LDA gives Zr2Cu3Si in R-3m (remark: doubtful: a missing or small moment may come from starting with too little spin, or none) a near-Fermi-level density of states (DOS, window half-width ≈ 0.2 eV) of 1.322 states/eV per atom and a largest single-site spin moment (m_max) of 0.000 Bohr magnetons.
In experiments on InAs (P63mc), the highest zone-centre phonon is 217.2 cm⁻¹ (nanostructure, 78 K, Raman scattering). r²SCAN predicts that 2H-InAs ([0001] axis strained uniaxially by +0.8%) (remark: without LO-TO splitting) has a highest optical phonon frequency at Γ of 211 1/cm.
r²SCAN predicts that Ba2SrO3 in Cmcm, orthorhombic (at a pressure of 4.5 GPa) has a theoretical electronic band gap of 3.04 eV.
When As2Te3 (C2/m) is measured, a = 14.4 Å (300 K, on the paper's own axes) and the density is 6.25 g/cm³ (monoclinic). r²SCAN+D3(BJ) gives monoclinic As2Te3 a unit-cell parameter a of 14.57 Å, a b of 4.019 Å, a unit-cell parameter c of 9.971 Å, a density of 6.081 g cm⁻³, an avg. NN distance r_NN of 2.702 Å and a β (conventional cell) of 94.92 degrees.
MS0 predicts that TaNiSi4 in R-3m, rhombohedral has a near-Fermi-level density of states (DOS, window half-width ≈ 0.2 eV) of 0.407 states/eV per atom.
PBEsol gives AuZn5 in P-62m, hexagonal (remark: without LO-TO splitting) a highest optical phonon frequency at Γ of 205 1/cm.
HSE12 predicts that Ba2LaBiO6 in C2/m, monoclinic ([010] axis strained uniaxially by -1.5%) (remark: without LO-TO splitting) has a highest optical phonon frequency at Γ of 688 1/cm.
PBEsol gives ordered In0.5Al0.5GaSe3 in Cm, monoclinic (remark: doubtful) a static dielectric constant of 17.5.
MACE-MPA-0 (machine-learned potential) predicts that RbSeO4 in P-1, triclinic (constrained to the KSeO4 lattice) (remark: without LO-TO splitting) has a highest optical phonon frequency at Γ of 860 1/cm.
AM05 predicts that HfAl2Mn3 in P4/mmm (+5.4% shear strain between [100] and [001]) has a near-Fermi-level density of states (DOS, window half-width ≈ 0.2 eV) of 1.079 states/eV per atom, a near-E_F spin polarization of -38.08 % and a largest single-site spin moment (m_max) of 2.753 Bohr magnetons.
LDA predicts that CaLa2SbN in P4/mmm, tetragonal (remark: doubtful: it includes the strain energy of another functional's geometry) has a formation enthalpy of -1.20 eV per atom.
r²SCAN+SOC predicts that W7Ge in Pm-3, cubic has a near-Fermi-level density of states (DOS, window half-width ≈ 0.2 eV) of 0.434 states/eV per atom.
r²SCAN predicts that In2Ga2SbAs3 in P4mm has a volume per atom of 23.0 Å3/atom.
vdW-DF-cx predicts that La2PdCuZn4 in Amm2, orthorhombic has a near-Fermi-level density of states (DOS, window half-width ≈ 0.2 eV) of 0.460 states/eV per atom.
HSE06 predicts that RuRhPt4Al6 in I4/mmm, tetragonal has a theoretical electronic band gap of 0.00 eV.
HSE06 predicts that In2Ga3NAs4 in R3m, rhombohedral (+2% biaxial strain parallel to (0001)) has a volume per atom of 23.1 Å3/atom.
PBEsol gives RuRh2Ga3 in P4/mmm a near-Fermi-level density of states (DOS, window half-width ≈ 0.4 eV) of 0.340 states/eV per atom.
HSE06 predicts that MgAuZn2 in P4/mmm, tetragonal has a volume per atom of 16.4 Å3/atom.
LAK gives K4CdAs2 in R-3m, rhombohedral (at a pressure of 6 GPa) an average electron effective mass of 0.29 m_0.
GFN1-xTB (tight binding) gives hcp Ir in P63/mmc (+1.2% biaxial strain in the (11-20) plane) (remark: without LO-TO splitting) a highest optical phonon frequency at Γ of 92 1/cm.
PBEsol predicts that wurtzite MgTe (remark: doubtful: two programs disagree under PBEsol) has a phonon thermal conductivity along the c-axis at 300 K of 9.214 W/(m K).
r²SCAN predicts that Sc2C in R-3m, rhombohedral (remark: doubtful) has an ab-plane electron-phonon resistivity at 300 K of 35.64 μΩ·cm, a c-axis electron-phonon resistivity at 300 K of 312.3 μΩ·cm, an electron-phonon coupling strength λ of 0.169 and an electron MFP at 300 K of 6.761 nm.
r²SCAN gives Na2HgCl4 in Cmmm, orthorhombic (remark: doubtful) a direction-averaged hole mass m_h (harmonic mean) of 2.106 m_0.
LDA+U+SOC predicts that ErPtBi in F-43m, cubic has a net magnetization of 0.94 μB per atom.